Calculated properties

Tl₂MnSiTe₄ [#121] | HSE06 | Hill shear modulus: 10.61 GPa | E_Hill: 27.36 GPa | largest atomic spin magnetic moment: 4.628 μ_B | Poisson's ratio from the Hill-averaged bulk and shear moduli: 0.289 | aggregate compressional wave velocity VP: 2.349 km s⁻¹ | polycrystalline transverse sound velocity: 1.280 km s⁻¹
IrCoAl₂ [#123], keeping the IrCoGa₂ lattice | PBEsol+DMFT | largest local d moment surviving at long times in the paramagnet: 0.238 μ_B | largest instantaneous d-shell moment m_inst: 1.353 μ_B | quasiparticle mass renormalisation: 1.479
Ti3Ga [I4/mmm] | r²SCAN | electronic density of states near the Fermi level (within about 0.2 eV): 0.846 states/eV per atom | mean magnitude of the group velocity on the Fermi surface: 2.746 10⁵ m/s
Cs2PdHgBr6 [I4/mmm] | r²SCAN (remark: doubtful: two programs disagree under PBEsol) | reflectance at 589 nm: 18.85 % | optical constant k at λ = 589 nm: 0.582
IrAlO₄ [#109] | PBEsol | volume: 10 Å^3/atom
Ba₂Ag₄InSi₃ [#115] | PBEsol | volume: 22 Å^3/atom
CoNi₂Al₃ [#123], keeping the CoNi₂Ga₃ lattice | PBEsol (remark: doubtful: two programs disagree under PBEsol) | elastic tensor component C11: 256.7 GPa | elastic tensor component C33: 209.1 GPa | Poisson's ratio from the Hill-averaged bulk and shear moduli: 0.281 | aggregate compressional wave velocity VP: 6.852 km s⁻¹
RuO₄ [#15], -2% (001) biaxial strain | r2SCAN+D3(BJ) | first-shell O bond distance (max.): 1.688 Å | relative change in the (001) interplanar spacing: 1.053 %
UAsTe [P4/nmm], +3% biaxial strain in the (001) plane | PBEsol | volume: 24 Å^3/atom; vs experiment: unstrained UAsTe (P4/nmm): volume = 25.36 Å³/atom (diffraction)
Sr₂IrInO₆ [#12] | vdW-DF-C09 | electronic density of states near the Fermi level (within about 0.2 eV): 0.508 states/eV per atom | spin polarization near the Fermi level: -67.26 % | largest atomic spin magnetic moment: 1.023 μ_B
N [#71] | TASK | photon energy at which the absorption coefficient reaches 10 μm⁻¹: 10.01 eV | reflectance at 589 nm: 2.074 % | refractive index at a wavelength of 589 nm: 1.337 | optical constant k at λ = 589 nm: 0.000 | refractive index at a wavelength of 193 nm: 1.423 | optical constant k at λ = 193 nm: 0.000; vs experiment: N2 (solid): refractive index = 1.22 (at 488 nm, 60 K)
BeMg₃S₂Te₂ [#160] | MACE-MPA-0 (machine-learned potential) | volume: 26 Å^3/atom
NiAs-type ScTe, sheared by +0.75% between the [1-100] and [11-20] axes | MS0 (remark: doubtful) | mean magnitude of the group velocity on the Fermi surface: 3.263 10⁵ m/s
LaAgZn₂Si [#44] | r²SCAN | volume: 20 Å^3/atom
Mg2SeTe [Cm], P3m1 order | r²SCAN | volume: 30 Å^3/atom
Fr₃HI₂ [#164] | HSE06 | E_f: -1.1 eV/atom